Simulation summary

Calculations on CdK2S4Sn [C2] with HSE06 hybrid DFT yield a length of lattice vector a of 9.595 Å, a lattice constant b of 9.203 Å and a lattice parameter c of 7.147 Å.

With r2SCAN meta-GGA, we obtain for Cr at the W position in delta-NW [P-6m2] (1-in-18 replacement) a length of lattice vector a of 2.853 Å, a lattice parameter c of 2.877 Å and a relative change in volume per atom of -0.426 %.

Calculations on NaO8P3 [C2/m] with HSE06 hybrid DFT yield a length of lattice vector a of 7.579 Å, a lattice constant b of 4.838 Å, a lattice parameter c of 7.495 Å, a density of 2.947 g/cc, a mean NN distance of 1.600 Å and an avg. distance from Na to its 2 NNs of 2.374 Å.

With r2SCAN meta-GGA, we obtain for ScNi3Ga2 [P63/mmc] a length of lattice vector a of 4.048 Å, a lattice parameter c of 11.33 Å, a density of 7.447 g/cc, a mean NN distance of 2.465 Å and a minimum distance between any two atoms of 2.388 Å.

Calculations on C14 HfMn2 [P63/mmc] with r2SCAN meta-GGA yield a length of lattice vector a of 4.889 Å and a lattice parameter c of 8.251 Å. As measured, it has a = 4.995, c = 8.213 Å (diffraction).

With r2SCAN meta-GGA, we obtain for Si at the Sb position in BaInSb [Pnma] (1-in-8 replacement) a length of lattice vector a of 8.377 Å, a lattice constant b of 5.169 Å, a lattice parameter c of 10.08 Å, an average nearest-neighbor distance at the 2-coordinate dopant site of 2.691 Å and a relative change in volume per atom of -1.994 %.

Calculations on Ir2Nb3Ti3 [R32] with r2SCAN meta-GGA yield a length of lattice vector a of 7.161 Å and a lattice parameter c of 8.782 Å.

Calculations on Ni at the Fe position (site 3 of 4) in CoFe4 [P-3m1] (doped with 4.17% nickel) with r2SCAN meta-GGA yield a length of lattice vector a of 2.433 Å, a lattice parameter c of 19.31 Å and a relative change in volume per atom of 0.199 %.